Formula; Symmetry; Theory; B0 [GPa]; experiment
tetragonal Mn2Co4GeAs; P4/mmm; r2SCAN; 209; -
tetragonal TiCoPd2; P4/mmm; PBEsol; 209; -
LiSi2N3; Cc; r2SCAN; 182; -
hexagonal Ta2B2C; P-6m2; r2SCAN; 323; -
orthorhombic Ti4Mn4Al; Pmma; r2SCAN; 73; -
cubic NaHg4SbTe3; P-43m; r²SCAN+rVV10; 40; -
WBe2C2; P63/mmc; r2SCAN; 293; -
monoclinic Nd4Cu5O11; C2/m; r²SCAN+U; 131; -
MnMoBO4; Pnma; r²SCAN+U; 160; -
NiPd4; P-3m1; r2SCAN; 181; -
orthorhombic Sr4HfTiO8; Cmmm; r2SCAN; 136; -
rhombohedral CoNiCu3; R3m; r2SCAN; 182; -
orthorhombic CuO2; Pbca; r²SCAN+U; 114; -
trigonal CaSO4; P3121; r2SCAN; 66; CaSO4 (Cmcm): bulk modulus 54.9 GPa (295 K, Voigt-Reuss-Hill average of measured elastic constants)
spinel ZnFeCrO4; Imma; r²SCAN+U; 191; -
tetragonal Zr3MnC; P4/nmm; r2SCAN; 119; -